CaZn$_{7}$O$_{8}$ (space group P3m1, #156), Li$_{\mathrm{Zn}}$ defect (site 1 of 3), Li doping level: 14.3%
functional: PBEsol+D3(BJ)
calculated largest energy gap near the Fermi level: 1.829 eV
calculated energy gap between occupied and unoccupied states: 0.000 eV

Hf3SSe2Te3, neutral Se-on-S antisite in a sheet, 36-atom cell
functional: DFT-LDA
vacuum work function: 5.02 eV

Sc$_{2}$FeCo$_{3}$, (10$\bar{1}$0) thin film, around 8 Å in thickness, indices relative to the ordered structure's axes, outermost Sc exchanged for Zr
functional: AM05
net magnetic moment μ: 0.65 Bohr magnetons per atom

CaHSBr (space group P6$_{3}$mc, #186), (11$\bar{2}$0) surface, 8.7 Å slab
functional: hybrid DFT (HSE06)
calculated E$_{g}$: 5.16 eV

CdBiSb (space group P3m1, #156), (11$\bar{2}$0) surface, 8.5 Å slab
functional: DFT (PBEsol)
vacuum work function: 4.25 eV

Mg2SiO4 (space group P-3m1), Ag substituting for Si, 1 in 4
functional: DFT (r2SCAN)
calculated largest energy gap near the Fermi level: 3.220 eV
calculated energy gap between occupied and unoccupied states: 1.147 eV
measured: undoped Mg2SiO4 (forsterite, Pnma): band gap = 7.8 eV

Hf2AlB6 (space group P6/mmm), (10-10) surface, 18.5 Å film
functional: mBEEF
remark: doubtful: it includes the strain energy of another functional's geometry
surface energy: 3.36 J m⁻²

TaWV$_{2}$S$_{8}$ (space group Pmm2, #25), Fe$_{\mathrm{V}}$ defect (site 1 of 2), 1 out of 4
functional: r2SCAN+rVV10
remark: doubtful
ΔE$_{sub}$: 2.00 eV

CoNi$_{3}$ (space group R$\bar{3}$m, #166)
functional: EAM (force field)
remark: without LO-TO splitting
maximum zone-center phonon frequency (no LO-TO splitting): 320 cm^-1

HfZrAsP (space group P$\bar{6}$m2, #187), S$_{\mathrm{P}}$ defect, 1 out of 8
functional: DFT (r2SCAN)
unit cell dimension a: 3.738 angstrom
length of lattice vector c: 12.59 angstrom
doped-site bond distance d$_{avg}$, averaged over the 6 nearest neighbours: 2.595 angstrom
ΔV$_{atom}$/V$_{atom}$: -0.248 %

Ti$_{2}$W$_{3}$N$_{5}$ (space group P$\bar{6}$m2, #187), O$_{\mathrm{N}}$ defect (site 2 of 3), 1 out of 20
functional: DFT (PBEsol)
ΔE$_{sub}$: -0.38 eV

zinc silicate (space group I$\bar{4}$2m, #121)
functional: BEEF-vdW
volume per atom: 13.0 Å3/atom
measured: Zn2SiO4 (R-3): volume = 12.42 Å³/atom (diffraction)

Pt$_{4}$SSe$_{4}$Te$_{3}$ (space group Pm, #6), 2D form, 1 ML
functional: HSE06+D3(BJ)
remark: doubtful
IP: 5.03 eV

Cd2Zn3S2Te3 (space group R3m)
functional: DFT (PBEsol)
formation energy: -0.46 eV atom⁻¹

LiBaNb2O6 (space group P4/mmm)
functional: DFT (r2SCAN)
volume per atom: 13.0 Å3/atom

CdZn4Se3Te2 (space group Imm2), (010) surface, 6.3 Å film
functional: N12-SX
calculated smallest direct gap: 2.125 eV